Crystal, Symmetry, Functional, Result, experiment
zircon-type ScVO4, I41/amd, HSE06 hybrid DFT, calculated band gap 4.16 eV, "optical gap 3.49 eV (77 K, lowest band of the luminescence excitation spectrum)"
BaYZn2Ge2, P63/mmc, r2SCAN meta-GGA, bulk modulus 63 GPa, -